Calculations on KNaLiP [No. 160] with r²SCAN yield a heat of formation of -0.50 eV per atom.
With r2SCAN+D3(BJ)+SOC, we obtain for SrCaCu2Ga2 [P-3m1] a heat of formation of -0.30 eV per atom.
Calculations on V<sub>3</sub>Pd<sub>2</sub> [No. 139] with PBEsol+SOC (remark: doubtful: it includes the strain energy of another functional's geometry) yield a heat of formation of -0.21 eV per atom.
In the lab, PtCu3 (Pm-3m) shows a formation enthalpy of -43.19 kJ/mol (powder, direct synthesis calorimetry). Calculations on PtCu<sub>3</sub> [No. 166] with LDA (remark: doubtful: it includes the strain energy of another functional's geometry) yield a heat of formation of -0.04 eV per atom.
Calculations on Al<sub>2</sub>TaNbSe<sub>8</sub> [No. 71] with PBEsol yield a heat of formation of -0.62 eV per atom.
Calculations on LaHf<sub>2</sub>Ga<sub>2</sub> [No. 139] with LAK (remark: doubtful: it includes the strain energy of another functional's geometry) yield a heat of formation of -0.40 eV per atom.
With r²SCAN, we obtain for Al<sub>4</sub>N<sub>3</sub>P [No. 8] a heat of formation of -1.11 eV per atom.
Calculations on WTiS3Te [P3m1] with r2SCAN+D3(BJ) yield a heat of formation of -0.96 eV per atom.
With LDA, we obtain for Ag<sub>2</sub>CdGeTe<sub>4</sub> [No. 121] a heat of formation of 0.02 eV per atom.
Calculations on Cs<sub>2</sub>Se<sub>2</sub>O<sub>5</sub> [No. 1] with PBEsol yield a heat of formation of -1.32 eV per atom.
With LDA, we obtain for Ta<sub>2</sub>NbV<sub>2</sub> [No. 38] (remark: doubtful: it includes the strain energy of another functional's geometry) a heat of formation of 0.05 eV per atom.
Calculations on TaAl<sub>2</sub>W<sub>3</sub> [No. 123] with OFR2 yield a heat of formation of 0.08 eV per atom.
With SCAN, we obtain for Rb<sub>2</sub>Li<sub>2</sub>SiO<sub>4</sub> [No. 12] (remark: doubtful: it includes the strain energy of another functional's geometry) a heat of formation of -2.05 eV per atom.
Calculations on LiTaF6 [C2/m] with PBEsol yield a heat of formation of -3.25 eV per atom.
Calculations on Y2Sc2Sn2N [I4/mmm] with HSE06 yield a heat of formation of -1.24 eV per atom.
Calculations on CuBiTe [No. 31] with r²SCAN yield a heat of formation of 0.00 eV per atom.
Calculations on Sn2SbAs5 [Fmm2] with HSE06 yield a heat of formation of 0.02 eV per atom.
With LAK, we obtain for Y<sub>3</sub>PdAg<sub>2</sub> [No. 164] a heat of formation of -0.41 eV per atom.
Calculations on Hg2Ag3 [C2/m] with PBEsol yield a heat of formation of 0.00 eV per atom.
Calculations on Ga<sub>8</sub>P<sub>5</sub>Sb<sub>3</sub> [No. 6] with r2SCAN+SOC (remark: doubtful: it includes the strain energy of another functional's geometry) yield a heat of formation of -0.34 eV per atom.
With AM05, we obtain for Ti<sub>4</sub>CuAg [No. 123] a heat of formation of -0.09 eV per atom.
With HSE06, we obtain for Hf<sub>2</sub>RhNiCu<sub>2</sub>Al<sub>2</sub> [No. 115] a heat of formation of -0.62 eV per atom.
With SevenNet-0 (machine-learned potential), we obtain for Li4Sr3Sn2N6 [C2/m] a heat of formation of -0.47 eV per atom.
With PET-MAD-S 1.6 (machine-learned potential), we obtain for Ca<sub>2</sub>La<sub>2</sub>IrRu<sub>3</sub>Sn<sub>4</sub> [No. 42] a heat of formation of -0.57 eV per atom.
With PBEsol, we obtain for CaLaIr [No. 156] a heat of formation of -0.34 eV per atom.
Calculations on BaZnSbH [No. 156] with MACE-MPA-0+D3(BJ) (machine-learned potential) yield a heat of formation of -0.71 eV per atom.
With LDA, we obtain for Mo<sub>6</sub>BGe<sub>2</sub> [No. 162] a heat of formation of 0.19 eV per atom.
Calculations on Sr3Lu4O9 [R3] with r2SCAN+D3(BJ) yield a heat of formation of -3.56 eV per atom.
With r²SCAN, we obtain for Pt3Rh [P-6m2] a heat of formation of 0.03 eV per atom.
Calculations on Li<sub>2</sub>CdThTe<sub>4</sub> [No. 10] with PET-OMat-S (machine-learned potential) yield a heat of formation of -0.89 eV per atom.
Calculations on Cd<sub>4</sub>Se<sub>2</sub>STe [No. 6] with HSE06 yield a heat of formation of -0.71 eV per atom.
Calculations on CsK<sub>2</sub>Br<sub>3</sub> [No. 71] with RPA@r2SCAN yield a heat of formation of -2.09 eV per atom.